Simulation summary

Crystal; Space group; Case; Theory; Remark; Result; experimental value
orthorhombic RuWCo2; Pmm2; 1/1 SL; PBEsol+DMFT; -; "largest lasting moment of a d shell in the paramagnet 0.294 μB; largest instantaneous moment of a d shell 1.531 μB; mass enhancement of the quasiparticles 1.403"; -
rhombohedral Hf2GaB; R3m; -; DFT (PBEsol); -; volume 17.1 Å³/atom; -
tetragonal TaNb3Co2Ni2; I4mm; 1/1 SL; DFT (r2SCAN); -; volume 14.2 Å³/atom; -
tetragonal CaCoAuSi2; I-4m2; -; DFT (r2SCAN); -; net moment 0.28 μB/atom; -
monoclinic Cs2AuCuTeSe; Cm; 1/1 SL; DFT (PBEsol); -; energy of formation -0.66 eV/atom; -
cubic LaScAl4; F-43m; 1/1 SL; DFT (r2SCAN); -; volume 20.4 Å³/atom; -
orthorhombic VCrW6; Pmmn; 2/2 SL; AM05; doubtful: it includes the strain energy of another functional's geometry; energy of formation 0.00 eV/atom; -
orthorhombic CaLaCu2Si2Ge2; Amm2; 1/1 SL; DFT (r2SCAN); -; volume 18.9 Å³/atom; -
orthorhombic Hf4Ir3Rh3; Cmmm; 1/1 SL; rSCAN; doubtful: it includes the strain energy of another functional's geometry; energy of formation -0.85 eV/atom; -
Sb2S2Te; -; freestanding sheet, double layer, interlayer rotation 180°, S–S eclipsed across the interface; rev-vdW-DF2; -; ionization energy 6.00 eV; -
hexagonal LaYAu2O4; P-6m2; 2/2 SL; DFT (PBEsol); -; mean electron mass 0.50 m_e; -
orthorhombic Zr2TeSe; Pmc21; 1/1 SL; LAK; doubtful: it includes the strain energy of another functional's geometry; energy of formation -1.03 eV/atom; -
orthorhombic Mo2B3; Cmcm; -; hybrid DFT (HSE06); -; density of states within about 0.4 eV of the Fermi level 0.325 states/eV per atom; -
orthorhombic ZrTiS2; Pmmn; 2/2 SL; GFN1-xTB (tight binding); doubtful: it relaxed to a cell whose proportions differ from the given one's by over 8%; volume 17.0 Å³/atom; -
triclinic Ni4AlGaSi2Ge4; P1; 2/2 SL; DFT (PBEsol); -; volume 13.8 Å³/atom; -
MnP-type IrSi; Pnma; -; vdW-DF3-opt1; -; density of states within about 0.4 eV of the Fermi level 0.448 states/eV per atom; -
tetragonal dichromium boride; -; -; WC; -; density of states within about 0.4 eV of the Fermi level 0.832 states/eV per atom; -
orthorhombic HfZrNb2; Cmm2; -; vdW-DF2; -; energy of formation 0.08 eV/atom; -
HfPd3; Pm-3m; -; TASK; -; density of states within about 0.4 eV of the Fermi level 0.330 states/eV per atom; -
FeCo2Ir2ZnGa2; P4/mmm; 2 + 2 superlattice; HISS; -; net moment 0.81 μB/atom; -
Hf3Zr3Pt4Ni2; P-1; 2 + 2 superlattice; DFT (r2SCAN); -; "density 13.07 g/cm³; mean distance to the nearest neighbour 2.718 Å; lattice constant a 5.380 Å; lattice constant b 8.508 Å; lattice constant c 9.546 Å; mean distance from Hf to its 7 nearest neighbours 2.784 Å"; -
orthorhombic Co2NiCuAl2In2; Pmm2; 1/1 SL; SevenNet-0 (machine-learned potential); -; volume 14.1 Å³/atom; -
rhombohedral Hf2Au2InGa; R3m; 2/2 SL; DFT (r2SCAN); -; energy of formation -0.54 eV/atom; -
Sc6SiGeS4; Pmmm; 1 + 1 superlattice; DFT (r2SCAN); -; mean distance from Si to its 6 nearest neighbours 2.646 Å; -
tetragonal TiNi2Ge2; I4/mmm; -; MACE-MPA-0 (machine-learned potential); -; bulk modulus 169 GPa; -
tetragonal WNi3; P4/mmm; -; PET-OMat-S (machine-learned potential); -; bulk modulus 212 GPa; -
tetragonal FeMoCoPt; P4/mmm; 2/2 SL; BEEF-vdW; doubtful; "density of states within about 0.4 eV of the Fermi level 0.917 states/eV per atom; spin polarisation near the Fermi level -29.40 %; largest spin moment on one atom 2.771 μB"; -
orthorhombic MoNi; Pmma; -; RPA@r2SCAN; -; energy of formation 0.01 eV/atom; -
rhombohedral ZrWSe4; R3m; 2/2 SL; TM; -; density of states within about 0.4 eV of the Fermi level 0.253 states/eV per atom; -
tetragonal Ni2MnFe; P4/mmm; 1/1 SL; DFT (PBEsol); not the ground state; "elastic constant C13 152.4 GPa; elastic constant C33 354.0 GPa; elastic constant C44 148.1 GPa; largest spin moment on one atom 2.278 μB; Poisson's ratio (Hill average) 0.272; longitudinal speed of sound in a polycrystal 6.303 km/s"; -
trigonal YBiO3; P3m1; 1/1 SL; MS1; -; computed band gap 2.68 eV; YBiO3 (defective fluorite-type cubic, Fm-3m): smallest direct gap = 3.6 eV (film, spectroscopic ellipsometry and optical transmission)
orthorhombic copper(III) oxide (Cu2O3); Fdd2; -; DFT (r2SCAN); -; volume 9.8 Å³/atom; -